Simulation summary

- MgGeN2 (space group R-3m, no. 166), under biaxial strain of +3% in the (0001) plane: PW91 conduction-band effective mass 0.40 mₑ
- ZnSiN2 (space group R3m, no. 160), under biaxial strain of +1.5% in the (0001) plane: vdW-DF hole effective mass mh* harmonically averaged over directions 0.502 mₑ, strain-induced change in total energy 5.051 meV atom⁻¹, average in-plane stress (tensile positive) 4.759 GPa
- hcp Cd (space group P6_3/mmc, no. 194), 4 GPa: DFT (r2SCAN) (remark: doubtful: the cell's symmetry or starting geometry may have kept it from a lower structure) volumetric strain -8.374 %
- cubic GaAs: GW (G0W0 from LDA) theoretical Eg^dir 0.992 eV; vs expt.: band gap = 1.42 eV (cubic, direct)
- B6P (space group R-3m, no. 166), under biaxial strain of +2.4% in the (0001) plane: PET-OMat-S (machine-learned potential) strain-induced change in total energy 15.80 meV atom⁻¹, average in-plane stress (tensile positive) 11.52 GPa
- TiWN (space group P3m1, no. 156): DFT (PBEsol) (remark: without LO-TO splitting) maximum zone-center phonon frequency (no LO-TO splitting) 612 cm^-1
- AlB2N2P (space group I-4m2), +1.2% biaxial strain in the (001) plane: DFT (r2SCAN) conduction-band effective mass 0.36 mₑ
- NiCuAl (space group I4mm, no. 107): BLYP mean atomic volume 12.8 Å3/atom
- beta-brass (CuZn) (space group Pm-3m, no. 221), under biaxial strain of +1% in the (111) plane: SevenNet-0 (machine-learned potential) mean atomic volume 13.1 Å3/atom; vs expt.: unstrained CuZn (Pm-3m): volume = 12.77 Å³/atom (diffraction)
- TiAl (space group P-3m1, no. 164): SCAN density of states N(E) averaged over approximately EF ± 0.2 eV 0.707 states/eV per atom, average vF 3.961 10⁵ m/s
- SrMgO2 (space group P4/mmm, no. 123): DFT (PBE) mean atomic volume 14.5 Å3/atom
- WTaC (space group R3m, no. 160): DFT (r2SCAN) density of states N(E) averaged over approximately EF ± 0.2 eV 0.467 states/eV per atom, average vF 5.363 10⁵ m/s
- hexagonal close-packed Lu, 1.5 GPa: DFT (PBEsol) lattice parameter a 3.414 angstrom, c-axis length 5.301 angstrom, crystal density 10.86 g cm⁻³, average distance from each atom to its closest neighbor 3.303 angstrom, minimum first-shell coordination distance d_min of Lu 3.303 angstrom, distance from lutetium to the furthest atom in its first coordination sphere 3.414 angstrom; vs expt.: Lu (hcp, P63/mmc) at ambient pressure: density = 9.84 g/cm³; Lu (α, hP2, P63/mmc) at ambient pressure: a = 3.505, c = 5.549 Å (298 K)
- Ba3Li (space group Fm-3m, no. 225): PET-OMAD-S (machine-learned potential) mean atomic volume 47.6 Å3/atom
- blue gold (AuIn2), +1.6% (001) biaxial strain, out-of-plane dimension fixed: DFT (r2SCAN) theoretical Eg 0.00 eV; vs expt.: unstrained AuIn2 (Fm-3m): band gap = 0 eV (a metal, no gap)
- MgZnSSe (space group P3m1, no. 156), under biaxial strain of -1.5% in the (0001) plane: PBEsol on HSE06 bands + SOC directionally averaged electron mobility at 300 K 328.9 cm²/Vs, electron mobility (strain-plane average, 300 K) 330.4 cm²/Vs, out-of-plane component of the electron mobility μn under in-plane strain (300 K) 325.7 cm²/Vs, p-type carrier mobility at 300 K (orientational average) 25.78 cm²/Vs, 300 K average hole mobility in the plane of the applied strain 36.23 cm²/Vs, μh (300 K, perpendicular to the strained plane) 4.879 cm²/Vs
- zinc-blende ZnS (space group F-43m), -1% uniaxial strain along [110]: DFT (PBEsol) mean atomic volume 19.1 Å3/atom; vs expt.: unstrained ZnS (F-43m): volume = 19.09 Å³/atom (diffraction)
- B2AsSb (space group P-4m2), +3.6% biaxial strain in the (001) plane: DFT (PBEsol) bulk modulus 96 GPa
- 2H-SiC (space group P6_3mc, no. 186), under biaxial strain of -0.8% in the (11-20) plane: PBE+D4 mean atomic volume 10.2 Å3/atom; vs expt.: unstrained SiC (P63mc): volume = 10.34 Å³/atom (diffraction)
- HfTaC (space group R3m, no. 160): DFT (PBEsol) lowest optical phonon frequency at Γ (imaginary shown as negative) 134.1 cm^-1
- HfWCN (space group P3m1, no. 156), in the NbWCN lattice: DFT (r2SCAN) bulk resistivity × MFP, c direction 130.6 10⁻¹⁶ Ω m²
- HfNi2Si2 (space group I4/mmm, no. 139): DFT (PBEsol) bulk modulus 191 GPa
- MgZnO2 (space group P-4m2, no. 115), +1.6% (100) biaxial strain, out-of-plane dimension fixed: PW91 conduction-band effective mass 0.25 mₑ
- fluorite-type ScH2 (space group Fm-3m, no. 225): DFT (PBEsol) bulk modulus 103 GPa; vs expt.: bulk modulus = 114 GPa
- SiSn (space group P6_3mc, no. 186): DFT-LDA theoretical Eg^dir 0.305 eV
- Ga2AlN3 (space group I-4m2), +1% biaxial strain in the (001) plane: PET-MAD-S 1.6 (machine-learned potential) mean atomic volume 11.2 Å3/atom
- ZrNbC (space group R3m, no. 160), in the TiNbC lattice: optB88-vdW density of states N(E) averaged over approximately EF ± 0.2 eV 0.642 states/eV per atom, average vF 3.998 10⁵ m/s
- Rb2SiF6 (space group Fm-3m, no. 225): DFT (PBEsol) bulk modulus 21 GPa
- WMoC2 (space group Imm2, no. 44): DFT (PBEsol) density of states N(E) averaged over approximately EF ± 0.2 eV 0.181 states/eV per atom, average vF 5.472 10⁵ m/s, direction-averaged Drude plasma frequency 3.792 eV, orientation-averaged ρλ product 19.66 10⁻¹⁶ Ω m²
- TaNi3 (space group I4/mmm, no. 139), in the TaGa3 lattice: DFT-LDA total magnetic moment per atom 0.00 μB per atom
- α-Ta: DFT (PBEsol) c44 77.16 GPa, νH 0.349, longitudinal sound velocity vl (polycrystalline) 4.226 km/s, shear sound speed (polycrystalline) 2.036 km/s, θD from the mean sound velocity 261.4 K; vs expt.: C44 = 82.55 GPa (cubic, single crystal, 298 K), Poisson's ratio = 0.342 (fiber), longitudinal speed of sound = 4240 m/s (bcc (A2)), transverse speed of sound = 2036 m/s, or 2.036 km/s (293 K), Debye temperature = 230 K (approximate value)
- rocksalt CaS (space group Fm-3m, no. 225), under biaxial strain of +0.8% in the (111) plane: GW (G0W0 from PBE) theoretical Eg^dir 4.993 eV; vs expt.: unstrained CaS (Fm-3m): smallest direct gap = 5.3 eV